MoWO6 [Pmm2], biaxially strained by +2% in the (010) plane by DFT (PBEsol) => mean atomic volume 14.4 Å³ per atom
W2Ta [Fmmm] by EAM (force field) => mean atomic volume 16.4 Å³ per atom
Sn2S3Se [P3m1], +1% biaxial strain in (0001), no Poisson relaxation by PBE0@PBE => calculated band gap 2.08 eV
B6N5P [P-62m] by DFT-LDA => mean atomic volume 9.8 Å³ per atom
MgPb [P63/mmc], on the lattice of PtPb by DFT (PBE) => density of states within about 0.2 eV of the Fermi energy 0.452 states/eV per atom, average electron speed at the Fermi level 8.473 10⁵ m/s
HgZn2CdSe2Te2 [Cmm2], shear strain of +6.75% between the [010] and [100] directions by DFT (r2SCAN) => energy difference ΔE with respect to the unstrained lattice 4.946 meV per atom, shear component of the stress tensor 0.801 GPa
γ-alane, biaxially strained by -3% in the (010) plane by DFT (PBE) => calculated smallest direct gap 3.602 eV; vs measured: unstrained AlH3 (R-3c): optical gap 3.72 eV (powder, UV-vis diffuse reflectance absorption edge)
SnCuO2 [P4mm] by r2SCAN+D3(BJ) (remark: doubtful: it relaxed to a cell whose proportions differ from the given one's by over 8%) => mean atomic volume 16.1 Å³ per atom
Sr2ZrPbO6 [Fm-3m] by MACE-MPA-0 (machine-learned potential) => longitudinal sound speed in the polycrystalline material 6.031 km s⁻¹, shear sound speed (polycrystalline) 3.254 km s⁻¹, Debye temperature derived from elastic moduli 436.6 K
ZrGe [Fm-3m] by SCAN => density of states within about 0.2 eV of the Fermi energy 0.226 states/eV per atom, average electron speed at the Fermi level 4.898 10⁵ m/s
beryllium sulfide (BeS) [P42/mnm] by DFT (PBE) => calculated smallest direct gap 4.897 eV
Hf2SnPbO6 [P4/mmm] by HSE06@PBE => calculated smallest direct gap 3.067 eV